When Ta3N5 (space group Cmcm) is calculated with r2SCAN meta-GGA, the conduction band edge slope dE_c/dT at 300 K with fixed lattice parameters is 0.00 meV/K, the CBM ZPR (fixed lattice) is -65 meV and the electron–phonon renormalisation of the conduction band minimum at 300 K with fixed lattice parameters is -62 meV.
When β-RuP4 (space group P-1) is calculated with r2SCAN meta-GGA, the average self-force constant of Ru is 305 N/m and the average self-force constant of P is 253 N/m.
In the lab, TbAsO4 (I41/amd) shows a volume of 13.33 Å³/atom (diffraction). When zircon-type TbAsO4 is calculated with r2SCAN meta-GGA, the cell volume per atom is 13.2 Å³ per atom.
When SbBO4 (space group I41/amd, No. 141) is calculated with r2SCAN meta-GGA, the Fröhlich coupling constant α for electrons is 1.09, the polaron binding energy for electrons is 100 meV, the m*_pol (electron) is 0.37 m₀, the Fröhlich polaron coupling constant for holes is 2.71, the hole polaron binding energy is 255 meV and the hole effective mass including the polaron correction is 3.3 m₀.
We ran r²SCAN+U on Na3CoO3 (space group P-1, No. 2) (at 300 K) and found that its third- to second-order force ratio F3/F2 in percent at classical thermal displacements is 22, its percent of heat-carrying phonon scattering due to four-phonon processes is 10 and its coherence contribution to lattice thermal conductivity in percent is 16.
When MgBe2P2 (space group P-3m1, No. 164) is calculated with r²SCAN + spin-orbit coupling (remark: The undoped crystal's own electrons and holes change the coefficient by 10 μV/K or more up to 10¹⁸ per cm³ at 900 K, and the second set's often at heavier doping and lower temperature too. Those values hang on the gap, and on giving electrons and holes the same relaxation time. r2SCAN usually makes a gap too narrow. HSE06 gives these bands a gap of 1.26 eV), the intrinsic Seebeck coefficient at 600 K is -325 uV/K and the intrinsic Seebeck coefficient at 900 K is -216 uV/K.
We ran r2SCAN meta-GGA on BaSr4O5 (space group C2/m, No. 12) and found that its average self-force constant of Ba is 107 N/m, its average self-force constant of Sr is 115 N/m and its average self-force constant of O is 81 N/m.
We ran r²SCAN and PBEsol+U on NiGaCr4S8 (space group F-43m, No. 216) and found that its longitudinal piezoelectric e constant maximised over direction is 0.04 C/m², its longitudinal d_max is 0.4 pC/N, its largest piezoelectric shear constant d is 0.6 pC/N, its absolute hydrostatic piezoelectric constant dh is 0.0 pC/N, its maximum longitudinal piezoelectric voltage coefficient g33* is 3.2 mV m/N and its highest thickness coupling coefficient k_t² is 0.0 %.
We ran r2SCAN meta-GGA on Y2O2(CN2) (space group P-3m1, No. 164) (at 300 K) and found that its 50% thermal conductivity accumulation frequency is 100 cm-1 and its 90% thermal conductivity accumulation frequency is 192 cm-1.
We ran r2SCAN meta-GGA on Ca6Sn2Ge (space group P-62m, No. 189) (at 600 K) and found that its lattice thermal conductivity (kL) is 0.75 W/m·K, its lattice thermal conductivity without isotope scattering is 0.75 W/m·K, its lattice contribution to the thermal conductivity with 100 nm grains is 0.66 W/m·K, its thermal diffusivity of the lattice is 0.56 mm²/s, its CV/V is 1.33 MJ/(m³ K) and its heat-capacity-weighted anharmonic linewidth-to-frequency ratio in percent is 5.6.
When LuPtIn (space group P-62m, No. 189) is calculated with PBEsol + spin-orbit coupling, the (1/ρ)(dρ/dT) at 300 K is 0.34 % per K, the specific electrical resistance at 77 K is 9.1 μΩ-cm, the electrical resistivity ρ at 300 K of a 8 nm wire oriented along the most favourable of the three axes is 30 μΩ-cm, the current-weighted carrier mean free path ℓ (300 K) is 5.0 nm, the Drude momentum relaxation time at 300 K is 8.7 fs and the Wiedemann–Franz electronic thermal conductivity at 300 K is 17 W/m·K.
When chalcopyrite BeSnAs2 (at 600 K) is calculated with r2SCAN meta-GGA, the third- to second-order force ratio F3/F2 in percent at classical thermal displacements is 23, the percent of heat-carrying phonon scattering due to four-phonon processes is 15 and the coherence contribution to lattice thermal conductivity in percent is 1.